When Hf3CN2 (P2_1/m, monoclinic) (-1% (001) biaxial strain) is calculated with r2SCAN, the average DOS within approximately ±0.4 eV of the Fermi level is 0.242 states/eV per atom, the ΔE vs. the undeformed cell is 4.443 meV atom⁻¹ and the mean in-plane stress σ_∥ (positive = tensile) is -5.825 GPa.
We ran LDA on β-Co (remark: doubtful) and found that its average DOS within approximately ±0.2 eV of the Fermi level is 1.302 states/eV per atom, its DOS spin polarization near E_F is -49.83 %, its elastic constant C44 is 183.5 GPa, its ν_VRH is 0.297 and its v_L (polycrystal) is 6.722 km s⁻¹. When Co (Fm-3m) is measured, the C44 is 92 GPa (298 K) and the Poisson's ratio is 0.337 (β (fcc), 298 K). When Co (hcp, P63/mmc) is measured, the longitudinal speed of sound is 5798 m/s (polycrystal).
We ran r2SCAN on orthorhombic CrVO4 (Cmcm) and found that its theoretical gap between occupied and unoccupied bands at the sampled k-points (may overestimate the band gap, reported as 0 below 0.1 eV) is 1.45 eV.
When HfPdCo2Si4 (Pm, monoclinic) (external pressure of 8 GPa) is calculated with PBEsol, the average DOS within approximately ±0.2 eV of the Fermi level is 0.386 states/eV per atom.
When Sb2FeGaO6 (R3, rhombohedral) (-1% (0001) biaxial strain) is calculated with PBE, the theoretical band gap E_g is 0.91 eV.
We ran PBEsol on MnPdNi2 (Pmmm, orthorhombic) (keeping the MnFeNi2 lattice) and found that its theoretical band gap E_g is 0.00 eV.
When HfZr2N3 (C2/m, monoclinic) (C2/m ordering) is calculated with PBE, the theoretical band gap E_g is 0.00 eV.
We ran r2SCAN on Sr2RuO2S2 (Imm2, orthorhombic) (+2% (001) biaxial strain) and found that its lattice constant a is 3.926 Å, its cell length b is 4.682 Å, its unit cell dimension c is 14.32 Å, its ρ_calc is 4.700 g/cc, its mean NN distance is 2.317 Å and its shortest center-to-vertex distance in the S coordination polyhedron is 2.403 Å.
We ran PBE on GaAlSb2 (Cm) (+6.75% shear strain between [100] and [010]) and found that its effective mass of electrons is 0.03 mₑ.
When CeC3O6H3 (R3m, rhombohedral) is calculated with PBEsol, the volume per atom is 10.2 Å3/atom. When CeC3O6H3 (R3m) is measured, the volume is 10.49 Å³/atom (296 K, diffraction).
We ran PBEsol on Mo4InS8 (F-43m, cubic) and found that its magnetic moment is 0.06 μ_B/atom.
We ran EAM (force field) on CoAgCu (P3m1, trigonal) and found that its arithmetic mean of the Voigt and Reuss shear moduli is 38.64 GPa, its E_Hill is 105.7 GPa, its elastic constant C11 is 199.3 GPa, its elastic constant C12 is 105.2 GPa, its elastic constant C13 is 93.61 GPa and its elastic constant C33 is 219.0 GPa.
We ran PET-MAD-S 1.6 (machine-learned potential) on Al3BN4 (Pm, monoclinic) and found that its heat of formation is -1.36 eV/atom.
We ran r2SCAN on Pb4Zr2Sb2O13 (Imm2, orthorhombic) (uniaxial [100] strain of -3.6%) and found that its applied uniaxial stress (σ > 0 for tension) is -7.914 GPa.
When a sheet of SbGaSe2Te is calculated with WC (remark: doubtful: the gap is so narrow that the bands may be crossed or inverted), the theoretical minimum direct band gap is 0.948 eV.
We ran PBE0 on CaPbSn2O6 (Amm2, orthorhombic) and found that its theoretical band gap E_g is 3.35 eV.
We ran EAM (force field) on Ti (Fm-3m) and found that its arithmetic mean of the Voigt and Reuss shear moduli is 34.05 GPa, its E_Hill is 91.59 GPa, its elastic constant C11 is 120.0 GPa, its elastic constant C12 is 87.88 GPa and its elastic constant C44 is 56.03 GPa. Experiment gives Ti (P63/mmc) a shear modulus of 44.8 GPa (polycrystal, annealed) and a Young's modulus of 116 GPa (ultrasonic pulse-echo).
We ran PET-OMat-S (machine-learned potential) on YAl3Ga2N6 (P3m1, trigonal) (-2.4% (0001) biaxial strain) (remark: without LO-TO splitting) and found that its ω_max(Γ) is 748 cm⁻¹.
We ran PET-MAD-S 1.6+D3(BJ) (machine-learned potential) on 1T-SnSe2 (uniaxial [1-100] strain of +2%) and found that its ΔE vs. the undeformed cell is 2.941 meV atom⁻¹ and its applied uniaxial stress (σ > 0 for tension) is 1.752 GPa.
When β-Si3N4 (P63/m) is calculated with HSE06@PBE, the theoretical band gap E_g is 5.84 eV. When Si3N4 (amorphous) is measured, the band gap is 5.0 eV (stoichiometric).
When HfWNb2O8 (Cmm2, orthorhombic) is calculated with PET-OMat-S (machine-learned potential), the bulk modulus is 203 GPa.
We ran PBE on Pb3HgMgTe5 (R3m, rhombohedral) (external pressure of 6 GPa) and found that its volume strain ε_V is -10.69 %.
We ran PET-OMat-S+D3(BJ) (machine-learned potential) on ordered W0.25Mo0.75S1.5Se0.5 (P3m1, trigonal) and found that its volume per atom is 18.0 Å3/atom.
We ran LDA on ordered Zr1.5Ti0.5O3Se (Pm, monoclinic) (external pressure of 3 GPa) and found that its effective mass of electrons is 2.26 mₑ.
We ran rigid-ion Morse (force field) on Ba2TiSnO6 (P4/mmm, tetragonal) (+4.5% (001) biaxial strain, out-of-plane dimension fixed) and found that its ΔE vs. the undeformed cell is 51.74 meV atom⁻¹ and its mean in-plane stress σ_∥ (positive = tensile) is 12.12 GPa.
We ran LDA on AgPtAu2 (P-6m2, hexagonal) and found that its average DOS within approximately ±0.2 eV of the Fermi level is 0.340 states/eV per atom.
When NiC3P4 (I-42m, tetragonal) is calculated with MACE-MPA-0 (machine-learned potential), the heat of formation is 0.35 eV/atom.
We ran SevenNet-0 (machine-learned potential) on Ba3ZrSn2O9 (Cmmm, orthorhombic) (remark: without LO-TO splitting) and found that its ω_max(Γ) is 711 cm⁻¹.
We ran rev-vdW-DF2 on ordered Hf0.5Zr0.5Se2 (P-3m1, trigonal) and found that its theoretical minimum direct band gap is 1.032 eV.
When W3MoO12 (Pmm2) is calculated with HSEsol, the theoretical minimum direct band gap is 1.406 eV.
When a sheet of Bi2Te2Se is calculated with HSE06, the theoretical minimum direct band gap is 1.722 eV.
We ran rev-vdW-DF2 on PtSe2 (P-3m1, trigonal) (keeping the HfSe2 lattice) and found that its theoretical minimum direct band gap is 0.751 eV.